We ran PBE on ordered VTa0.5Nb0.5O4 (Imm2, orthorhombic) (-2.4% [010] uniaxial strain) and found that its atomic volume is 11 Å3/atom.
We ran PBE on ordered Mg0.2Cd0.8S0.6Se0.4 (Cm, monoclinic) and found that its atomic volume is 21 Å3/atom.
When NaLaSn2O6 (I-42m, tetragonal) is calculated with r2SCAN, the atomic volume is 13 Å3/atom.
When PbSi (F-43m) is calculated with PBE, the atomic volume is 31 Å3/atom.
When ordered In0.25Ga0.5Al0.25As (Cm, monoclinic) is calculated with PBE, the atomic volume is 25 Å3/atom.
In experiments on unstrained Ba2CaOsO6 (Fm-3m), the volume is 14.60 Å³/atom (diffraction). When double perovskite Ba2CaOsO6 ((111) biaxial strain, ε = -0.5%) is calculated with PBEsol (remark: not the ground state), the atomic volume is 14 Å3/atom.
When GdNi3Sn6 (Pmmn) is calculated with PBE+U, the atomic volume is 21 Å3/atom.
In the lab, BiI (C2/m) shows a volume of 39.78 Å³/atom (diffraction). We ran r2SCAN+D3(BJ) on β-bismuth monoiodide and found that its atomic volume is 41 Å3/atom.
We ran PBE on Tl2YAuCl6 (Fm-3m, cubic) and found that its atomic volume is 31 Å3/atom.
When Ba3ZrNb2O9 (P4/mmm, tetragonal) is calculated with PBEsol, the atomic volume is 14 Å3/atom.
When ordered NbWS0.5Se3.5 (P3m1, trigonal) (under 2 GPa) is calculated with GFN1-xTB (tight binding), the atomic volume is 17 Å3/atom.
When layered perovskite Sr2MoO4 (I4/mmm) is calculated with optB88-vdW, the atomic volume is 14 Å3/atom.
We ran PBEsol on In3P2Sb (I-4m2) (at 1.5 GPa) and found that its atomic volume is 28 Å3/atom.
Experiment gives HgBr (I4/mmm) a volume of 30.00 Å³/atom (diffraction). When mercurous bromide (I41/amd, tetragonal) is calculated with PBE+D3(BJ) (remark: doubtful), the atomic volume is 30 Å3/atom.
When CoCu (Cmmm, orthorhombic) is calculated with PBEsol, the atomic volume is 11 Å3/atom.
Experiment gives CuGaCl4 (P-42c) a volume of 24.90 Å³/atom (288 K, diffraction). We ran PBEsol on CuGaCl4 (Cmmm, orthorhombic) and found that its atomic volume is 20 Å3/atom.